Simulation summary

When orthorhombic Ir₂NiSi₆ in Immm, #71 is calculated with MACE-MPA-0 (machine-learned potential), the compression modulus is 175 GPa.
When orthorhombic Ta₂VNbO₁₀ in Amm2, #38 (at 5 GPa) is calculated with AM05, the calculated smallest direct gap is 2.056 eV.
When NiV2O6 in P-1 (+1% uniaxial strain along [001]) is calculated with PBEsol, the volume is 10.5 Å^3/atom. When unstrained NiV2O6 (P-1) is measured, the volume is 10.88 Å³/atom (diffraction).
When monoclinic As₂S₃ in C2/m, #12 (lattice fixed to that of As₂Se₃) is calculated with PBE+D3(BJ), the lowest zone-center optical phonon frequency (negative if imaginary) is 45.51 cm^-1.